TiRu$_2$Al (P4/mmm, no. 123)
functional: DFT (PBEsol)
mean atomic volume: 14 Å³/atom

HfZr (P-6m2, no. 187)
functional: DFT (r2SCAN)
mean atomic volume: 23 Å³/atom

TaRu$_2$Ag (Fm-3m, no. 225)
functional: DFT (PBE)
mean atomic volume: 16 Å³/atom

NbSiC$_2$ (P-3m1, no. 164)
functional: DFT (PBEsol)
mean atomic volume: 12 Å³/atom

Mg$_4$CaO$_5$ (Immm, no. 71)
functional: PBE+D3
mean atomic volume: 10 Å³/atom

Ru (Fm-3m)
functional: DFT (r2SCAN)
mean atomic volume: 14 Å³/atom
expt.: Ru (P63/mmc): volume = 13.57 Å³/atom (diffraction)

TiSiC$_2$ (P3m1, no. 156)
functional: DFT (PBE)
mean atomic volume: 12 Å³/atom

AuSbAsCl (P3m1, no. 156)
functional: DFT (LDA)
mean atomic volume: 22 Å³/atom

Zr2HfTaGe4 (Pmmm), -0.5% biaxial strain in the (010) plane
functional: PET-OMAD-S (machine-learned potential)
mean atomic volume: 18 Å³/atom

Ti$_2$VO$_5$ (Cmcm, no. 63)
functional: PBE+U
mean atomic volume: 12 Å³/atom

Al$_3$Ni$_2$ (P4/mmm, no. 123)
functional: vdW-DF-cx
mean atomic volume: 13 Å³/atom

Rb$_2$Ni$_3$S$_4$ (Fmmm, no. 69)
functional: WC
mean atomic volume: 22 Å³/atom

Cs$_2$SnPbI$_6$ (P4/m, no. 83)
functional: DFT (PBEsol)
mean atomic volume: 46 Å³/atom

LaScAl2O6 (P4/mmm)
functional: DFT (PBE)
mean atomic volume: 10 Å³/atom

KNO$_2$ (Imm2, no. 44)
functional: DFT (r2SCAN)
mean atomic volume: 18 Å³/atom
expt.: KNO2 (Cm): volume = 18.41 Å³/atom (diffraction)

Ga$_3$AlAs$_3$Sb (Cm, no. 8), uniaxial strain ∥ [001]: +1.6%
functional: PET-OMat-S (machine-learned potential)
mean atomic volume: 25 Å³/atom

HgS (P63mc), -1% biaxial strain in the (10-10) plane
functional: DFT (PBEsol)
mean atomic volume: 25 Å³/atom
expt.: unstrained HgS (F-43m): volume = 25.05 Å³/atom (diffraction)

zinc blende ZnTe, biaxial ε$_∥$ = +3.6%, (001) plane
functional: DFT (LDA)
mean atomic volume: 27 Å³/atom
expt.: unstrained ZnTe (F-43m): volume = 28.22 Å³/atom (diffraction)

BaPtCd (P-6m2, no. 187)
functional: DFT (PBEsol)
mean atomic volume: 28 Å³/atom

TiMoCo$_4$ (Pmma, no. 51)
functional: DFT (PBEsol)
mean atomic volume: 12 Å³/atom

Ga$_8$Te$_3$Se$_3$S$_2$ (Pm, no. 6)
functional: PBE+D3(BJ)
mean atomic volume: 26 Å³/atom

CdHgZn$_2$S$_4$ (Cm, no. 8), P = 6 GPa
functional: DFT (r2SCAN)
mean atomic volume: 21 Å³/atom

BaSrZr$_2$O$_6$ (P4/mmm, no. 123), biaxial ε$_∥$ = +3.6%, (001) plane
functional: PET-OMat-S+D3(BJ) (machine-learned potential)
mean atomic volume: 15 Å³/atom

Cd$_5$HgSe$_6$ (P-3m1, no. 164), P = 1 GPa
functional: DFT (LDA)
mean atomic volume: 22 Å³/atom

Tl$_2$LiInCl$_6$ (P-3m1, no. 164), P = 4 GPa
functional: DFT (PBE)
mean atomic volume: 24 Å³/atom

MoSnTe$_4$ (P3m1, no. 156)
functional: rev-vdW-DF2
mean atomic volume: 28 Å³/atom

ZrNbN$_2$ (P-6m2, no. 187), uniaxial strain ∥ [11-20]: +1.2%
functional: PET-OMat-S (machine-learned potential)
mean atomic volume: 12 Å³/atom

FeWSn2 (P21), +0.8% biaxial strain in the (010) plane
functional: PET-OMat-S (machine-learned potential)
mean atomic volume: 18 Å³/atom

PdNi$_3$ (Cmmm, no. 65)
functional: DFT (PBEsol)
mean atomic volume: 12 Å³/atom

B-Ta$_2$O$_5$
functional: PET-OMat-S (machine-learned potential)
mean atomic volume: 12 Å³/atom
expt.: Ta2O5 (Pmmm): volume = 12.73 Å³/atom (diffraction)

rock-salt GaAs (Fm-3m)
functional: RPBE
mean atomic volume: 21 Å³/atom
expt.: GaAs (F-43m): volume = 22.59 Å³/atom (diffraction)

SrPbPI (Pmm2, no. 25)
functional: PBE+D3(BJ)
mean atomic volume: 43 Å³/atom